First-principles data

## AlSnTe₃ (space group P-31m, #162)
rev-vdW-DF2 results
calculated Eg: 0.32 eV

## CrTe₂ (space group Pnnm, #58), biaxially strained by -0.5% in the (001) plane
PBEsol results
remark: not the ground state
calculated Eg: 0.00 eV

## AuCuPtSc (space group Pmmm, #47), biaxially strained by +0.75% in the (001) plane
LAK results
near-Fermi-level density of states (DOS, window half-width ≈ 0.2 eV): 0.613 states/eV per atom
⟨vF⟩: 4.240 10⁵ m/s

## Ag₃Al₅ (space group Pmmm, #47)
MS-PBEl results
calculated Eg: 0.00 eV

## GeNi₃S₄ (space group Pc, #7)
LDA results
near-Fermi-level density of states (DOS, window half-width ≈ 0.4 eV): 0.646 states/eV per atom

## IrRe₃ (space group Pm-3m, #221), biaxially strained by -1% in the (001) plane
HSE12 results
calculated Eg: 0.00 eV

## rhombohedral Cr₂Se₃, biaxially strained by -3% in the (0001) plane
PBEsol results
mean atomic volume: 18.7 Å³/atom
experiment: unstrained Cr2Se3 (R-3): volume = 19.49 Å³/atom (diffraction)

## CoGeMn₂ (space group P4/mmm, #123), biaxially strained by +3% in the (001) plane
PBEsol results
calculated Eg: 0.00 eV

## Fe2Co2Al3Si (space group P4/mmm), P4/mmm order with 25% unlike pairs
PBEsol results
near-Fermi-level density of states (DOS, window half-width ≈ 0.4 eV): 0.586 states/eV per atom
spin polarisation near the Fermi level: -20.95 %
largest on-site spin moment: 0.498 μ_B
E_rel (reference: P4/mmm ordering, 8% unlike pairs): -17.50 meV per atom

## SrPbBi4O8 (space group Cm)
r²SCAN results
remark: doubtful: it includes the strain energy of another functional's geometry
ΔHf: -1.58 eV per atom

## C₄H₁₆Cl₄FeN₂ (space group P2₁/c, #14), pressure: 2 GPa
HSE06+D3(BJ) results
magnetic moment: 0.15 μB/atom

## GaAlSTeSe (space group P1), -1.5% biaxial strain in the (100) plane, other dimensions held
rSCAN results
electron effective mass m*: 0.33 m_e

## RhPt8 (space group I4/mmm)
HSE06 results
calculated Eg: 0.00 eV

## AgIn3As2Te2 (space group P-4m2)
r²SCAN results
mean atomic volume: 31.2 Å³/atom

## GaRuU (space group P-62m, #189)
PBEsol results
mean atomic volume: 17.5 Å³/atom

## Ti4CrN4 (space group I4/m), +3.6% biaxial strain in the (001) plane, other dimensions held
HSE06 results
near-Fermi-level density of states (DOS, window half-width ≈ 0.2 eV): 0.314 states/eV per atom
spin polarisation near the Fermi level: 13.64 %
largest on-site spin moment: 2.914 μ_B
strain energy: 37.16 meV per atom
mean in-plane stress σ∥ (positive = tensile): 14.85 GPa

## ordered Ga₁.₇₅Al₀.₂₅PBi (space group R3m, #160)
PBEsol results
mean atomic volume: 25.6 Å³/atom

## C₂₆H₁₈N₄Ni (space group Cmc2₁, #36)
revPBE0 results
remark: doubtful: the k-mesh, or the interpolation on it, may be too coarse
calculated Eg: 2.81 eV

## NaIn2Cl3 (space group Immm)
LAK results
electron effective mass m*: 0.47 m_e

## Ag₅Zn₂ (space group I4/mmm, #139)
r²SCAN results
crystallographic density Dx: 9.736 g/cm^3
average nearest-neighbour interatomic distance: 2.781 angstrom
unit cell dimension a: 2.914 angstrom
unit-cell edge length c: 26.91 angstrom
mean distance d_avg of the 13 nearest atoms from the Zn site: 2.825 angstrom

## Br₂Cl₂MgNa₂ (space group Cmmm, #65)
PBEsol results
remark: doubtful
mh* (harmonic average over directions): 1.610 m_e

## Co₄Fe₃Sn (space group P4/mmm, #123)
PET-OMat-S (machine-learned potential) results
second-order elastic constant C44: 107.3 GPa
ν_VRH: 0.326
polycrystalline P-wave velocity: 5.315 km s⁻¹
polycrystalline transverse sound velocity: 2.699 km s⁻¹
elastic-constant Debye temperature TD: 388.3 K

## MnNi₄ (space group I4/m, #87)
MACE-MPA-0 (machine-learned potential) results
second-order elastic constant C44: 117.8 GPa
ν_VRH: 0.293
polycrystalline P-wave velocity: 5.755 km s⁻¹
polycrystalline transverse sound velocity: 3.116 km s⁻¹
elastic-constant Debye temperature TD: 460.8 K

## Cd2Zn6S5Te3 (space group P3m1)
PET-MAD-S 1.6 (machine-learned potential) results
ΔHf: -0.74 eV per atom

## Hf4VCrN4 (space group Cm)
PBEsol results
near-Fermi-level density of states (DOS, window half-width ≈ 0.2 eV): 0.432 states/eV per atom

## LiO₃Ru (space group P2₁/c, #14)
PBEsol results
mean distance d_avg of the 5 nearest atoms from the Li site: 2.111 angstrom

## NbPtS₈Sn₂ (space group P2/m, #10)
r²SCAN+D3(BJ) results
mean atomic volume: 21.6 Å³/atom

## CrMn₃Ni₂ (space group Amm2, #38), biaxially strained by +2.4% in the (001) plane
r²SCAN results
longest Mn–X distance (X = first-shell neighbor): 2.522 angstrom
(001) out-of-plane strain: -2.120 %

## Co₃Fe₂Ni₂Pt (space group Cmmm, #65)
EAM (force field) results
minimum optical phonon frequency ω_min at the Γ point (imaginary modes negative): 85.65 1/cm

## Ba₄Pd (space group Pm-3m, #221)
r²SCAN+rVV10 results
remark: doubtful: it includes the strain energy of another functional's geometry
ΔHf: -0.23 eV per atom

## CdCs₂S₂ (space group Ibam, #72)
SevenNet-0+D3(BJ) (machine-learned potential) results
mean atomic volume: 34.1 Å³/atom

## BiSc (space group R-3m, #166), with the lattice vectors of AmBi
HISS results
near-Fermi-level density of states (DOS, window half-width ≈ 0.4 eV): 0.097 states/eV per atom